At the SOGGA level, beta′-MoO3 (P21/c) shows a calculated smallest valence-to-conduction band gap at the same k-point of 1.332 eV. Experimentally, MoO3 (orthorhombic alpha-MoO3, Pnma) has a smallest direct gap of 3.2 eV (nanostructure, diffuse reflectance spectroscopy). At the DFT (PBEsol) level, cubic Mg2C (No. 225) (+0.75% equibiaxial strain in (110)) shows a calculated smallest valence-to-conduction band gap at the same k-point of 1.386 eV. At the M06-HF level, CsRhTe2 (R-3m) shows a calculated smallest valence-to-conduction band gap at the same k-point of 5.519 eV. At the DD-r²SCANH level, orthorhombic PbZn3Se2Te2 (No. 38) shows a calculated smallest valence-to-conduction band gap at the same k-point of 2.221 eV. According to optB88-vdW, monoclinic HfZrGe2O8 (No. 8) (at 15 gigapascals) has a calculated smallest valence-to-conduction band gap at the same k-point of 4.258 eV. At the DSH level, Rb2SrCd2O4 (C2/m) (on the lattice of Rb2BaCd2O4) shows a calculated smallest valence-to-conduction band gap at the same k-point of 4.020 eV. According to HSE06 hybrid DFT, tetragonal LiHg2BSe4 (No. 82) (+1.5% equibiaxial strain in (001)) has a calculated smallest valence-to-conduction band gap at the same k-point of 1.535 eV, an energy relative to the unstrained structure of 2.243 meV atom⁻¹ and a ⟨σ_∥⟩ (tension positive) of 1.023 GPa. At the HLE17 level, rhombohedral RbYTe2 (No. 166) shows a calculated smallest valence-to-conduction band gap at the same k-point of 2.500 eV. According to r2SCAN meta-GGA, trigonal AgLi2LaP2 (No. 164) (under uniaxial strain of -3% in the [0001] direction) has a calculated smallest valence-to-conduction band gap at the same k-point of 0.755 eV. According to HSE06 hybrid DFT, MgZn3O4 (P-43m) has a calculated smallest valence-to-conduction band gap at the same k-point of 3.039 eV. Experiment gives MgZn3O4 (alloy, P63mc) a band gap of 3.83 eV (film, optical absorption). At the rMS-RPBEl level, monoclinic ScBiSb2Se2Te4 (No. 6) (+0.5% equibiaxial strain in (010)) shows a calculated smallest valence-to-conduction band gap at the same k-point of 0.839 eV. According to sX-LDA, BaSeI (Immm) has a calculated smallest valence-to-conduction band gap at the same k-point of 2.671 eV.